DFT results

We ran r2SCAN meta-GGA on SrLa2NiTe5 [Pnma] and found that its atomic volume is 32 Å³ per atom.
We ran r2SCAN meta-GGA on Hf5TaAs3 [Pnnm] and found that its atomic volume is 19 Å³ per atom.
We ran r2SCAN+rVV10 on Au2UTe6 [P4/nmm] and found that its atomic volume is 28 Å³ per atom.
When Ba3RuO5 [Pnnm] is calculated with r2SCAN meta-GGA, the atomic volume is 17 Å³ per atom.
We ran r2SCAN+rVV10 on ordered Mg0.5Cd0.5Se [Pna21] and found that its atomic volume is 27 Å³ per atom.
Measurements on Ba2As (I4/mmm) find a volume of 38.07 Å³/atom (diffraction). When Ba2As [I4/mmm] is calculated with r2SCAN+rVV10, the atomic volume is 40 Å³ per atom.
When CoNi2Ge2 [C2/m] is calculated with r2SCAN meta-GGA, the atomic volume is 13 Å³ per atom.
When FrRbPa2Te6 [Fm-3m] is calculated with r2SCAN+rVV10, the atomic volume is 41 Å³ per atom.
We ran r2SCAN+U+rVV10 on CuFeGaRhO5 [Cmc21] and found that its atomic volume is 10 Å³ per atom.
We ran r2SCAN meta-GGA on TlPd2TiO5 [P3m1] and found that its atomic volume is 13 Å³ per atom.
When LaSmSiO5 [I4/mmm] is calculated with r2SCAN meta-GGA, the atomic volume is 13 Å³ per atom.
We ran r2SCAN meta-GGA on ScWCu2C [C2/m] and found that its atomic volume is 13 Å³ per atom.
We ran r2SCAN meta-GGA on SrYPd2Bi3 [Pmm2] and found that its atomic volume is 28 Å³ per atom.
We ran r2SCAN meta-GGA on AgNiF4 [I41md] and found that its atomic volume is 13 Å³ per atom.
When Cu4O [C2/c] is calculated with r2SCAN meta-GGA, the atomic volume is 11 Å³ per atom.
We ran r2SCAN meta-GGA on NbGe3 [P2] and found that its atomic volume is 18 Å³ per atom.